Simulation summary

Q: What does GGA-PBEsol give for ordered Ga0.25Al0.75N (Pm, #6)?
A: The lattice constant a is 5.417 Å, the lattice constant b is 3.130 Å, the lattice constant c is 10.09 Å, the density is 4.014 g/cm³, the mean distance to the nearest neighbour is 1.897 Å and the β of the conventional cell is 90.00 °.

Task: estimate the PET-OMat-S (machine-learned potential) result for CoNiAl2 (I4/mmm, #139).
Answer: volume 12 Å³/atom

Task: estimate the GGA-PBE result for a two-dimensional structure of PbBrCl.
Answer: electron affinity 4.3 eV

Q: What does r²SCAN give for PdSeS (Pca21) (remark: doubtful: it relaxed to a cell whose proportions differ from the given one's by over 8%)?
A: The energy of formation is -0.3 eV/atom.

Task: estimate the GGA-PBEsol result for a neutral H interstitial in Ir3SnO8 (P2/m) (24-atom cell).
Answer: density of states within about 0.4 eV of the Fermi level 0.359 states/eV per atom

Task: estimate the optB88-vdW result for C-site B (B_C) in Zr2CN (R-3m, #166) (doped with 25% boron).
Answer: density of states within about 0.4 eV of the Fermi level 0.256 states/eV per atom

Q: What does HSE give for the (10-10) surface of wurtzite InAs (P63mc) (3.8 Å film)?
A: The ionization energy is 5.5 eV.
As measured, InAs (F-43m) has an ionisation energy of 5.3 eV (photoemission threshold).

Q: What does GGA-PBE give for the (010) MoGeSi surface (Cmmm, #65) (8.1 Å thick film)?
A: The density of states within about 0.2 eV of the Fermi level is 0.454 states/eV per atom.

Task: estimate the B3LYP result for Si2N2O (Cmc2_1, #36).
Answer: calculated band gap 6.9 eV

Task: estimate the GGA-PBEsol result for Cu substituting for Zn (site 1 of 2) in MgZnO2 (P3m1) (12.5% Cu).
Answer: lattice constant a 3.262 Å, lattice constant c 10.28 Å, mean distance from the doped site to its 4 nearest neighbours 1.983 Å and change in volume per atom -0.195 %

Task: estimate the PBE+rVV10L result for a two-dimensional structure of Sb2Se3 (Pnma, #62) (2 monolayers).
Answer: calculated band gap 0.7 eV
Experiment gives bulk Sb2Se3 (Pnma) a band gap of 1.2 eV (300 K).

Task: estimate the GGA-PBE result for Ti-site vanadium (site 2 of 2) in ordered Hf0.5Ti0.5N (P2/m, #10) (1 out of 6).
Answer: lattice constant a 4.402 Å, lattice constant b 4.412 Å, lattice constant c 6.981 Å, mean distance from the doped site to its 6 nearest neighbours 2.204 Å and change in volume per atom -0.295 %

Q: What does PET-OMat-S (machine-learned potential) give for Al3In2BN6 (P1, #1)?
A: The transverse speed of sound in a polycrystal is 4.660 km/s and the elastic Debye temperature is 690.0 K.

Task: estimate the PBE0@PBE result for a two-dimensional structure of ordered Bi2Se0.5Te2.5 (Pm, #6) (2 monolayers).
Answer: calculated smallest direct gap 1.430 eV

Task: estimate the LDA result for a neutral As-site vacancy (V_As) in CdAs2O6 (P-31m, #162) (27-site supercell, all Δμ = 0 relative to the elemental phases) (remark: doubtful: it includes the strain energy of another functional's geometry).
Answer: defect formation energy 11.8 eV

Task: estimate the HSEsol result for rhombohedral BiFeO3 (R3c) (remark: not the ground state).
Answer: net moment 1.0 μB/atom
In experiments on BiFeO3 (perovskite), the saturation moment per atom is 0.01 μB (in a saturating field, 5 K, weak ferromagnetism of canted antiferromagnet, epitaxial film, SQUID magnetometry).

Task: estimate the LDA result for Si3As4 (P-43m, #215).
Answer: calculated widest gap near the Fermi level 0.214 eV and calculated gap between filled and empty levels 0.214 eV

Q: What does GGA-PBEsol give for the (11-20) surface of layered LiTiO2 (R-3m) (4.3 Å film)?
A: The surface energy is 1.7 J/m2.

Q: What does r2SCAN+rVV10 give for ordered Mg0.5Zn0.5I2 (P2/m, #10) (remark: doubtful: it includes the strain energy of another functional's geometry)?
A: The energy of formation is -1.2 eV/atom.

Task: estimate the LDA result for CoTe2 (Pnnm, #58).
Answer: calculated band gap 0.0 eV
Experiment gives it a band gap of 0 eV (a metal, no gap).

Task: estimate the GGA-PBEsol result for Be2BiI (P3m1, #156) (remark: doubtful: the cells may differ in a second way, such as a distortion that only some of them made, so their differences needn't come from the stated change).
Answer: calculated band gap 0.0 eV

Q: What does GGA-PBEsol give for the (010) surface of Hf3P2 (Pnma) (5.3 Å film)?
A: The surface energy is 2.3 J/m2.

Q: What does GGA-PBE give for the (110) surface of GeAlAsSe (P4/mmm) (16.4 Å film)?
A: The work function is 4.1 eV.

Task: estimate the GGA-PBE result for the (11-20) Ga4C3 surface (R-3m, #166) (5.1 Å thick film) (remark: doubtful: it includes the strain energy of another functional's geometry).
Answer: surface energy 1.3 J/m2

Q: What does optB88-vdW give for a neutral Si vacancy (9-fold site) in Sr5Si3 (I4/mcm) (32-atom cell)?
A: The density of states within about 0.4 eV of the Fermi level is 0.423 states/eV per atom.

Q: What does r²SCAN give for a two-dimensional structure of Ga6Te3Se2S?
A: The highest zone-centre vibration of the computed cell is 300.3 cm⁻¹.

Q: What does LDA give for Si-site As (As_Si) in Ta2Si (I4/mcm, #140) (1 out of 8)?
A: The lattice constant a is 6.098 Å, the lattice constant c is 5.058 Å, the mean distance from the doped site to its 10 nearest neighbours is 2.622 Å and the change in volume per atom is 0.474 %.

Q: What does HSEsol give for a neutral O-site vacancy (V_O) in Y2O2Se (P-3m1, #164) (simulation box of 30 atoms)?
A: The calculated widest gap near the Fermi level is 1.482 eV and the calculated gap between filled and empty levels is 1.364 eV.

Q: What does MACE-MPA-0 (machine-learned potential) give for La4Al3GaO12 (R-3, #148)?
A: The volume is 11 Å³/atom.

Q: What does MACE-MPA-0 (machine-learned potential) give for Na2Li2TaNb3O12 (R3, #146)?
A: The shear modulus (Hill average) is 47.70 GPa, the Young's modulus (Hill average) is 122.2 GPa, the elastic constant C11 is 168.4 GPa, the elastic constant C12 is 48.77 GPa, the elastic constant C13 is 53.72 GPa and the elastic constant C33 is 187.5 GPa.

Q: What does GGA-PBEsol give for Pb-site Bi (Bi_Pb) in PbF2 (Immm, #71) (biaxial ε_∥ = +1.6% on (110), doping level 1/8) (remark: doubtful)?
A: The net spin moment of the cell is 0.324 μB and the largest spin moment on one atom is 0.041 μB.

Q: What does PET-MAD-S 1.6+D3(BJ) (machine-learned potential) give for MoSeTe (Pmn21)?
A: The shear modulus (Hill average) is 16.84 GPa, the Young's modulus (Hill average) is 43.34 GPa and the Poisson's ratio (Hill average) is 0.287.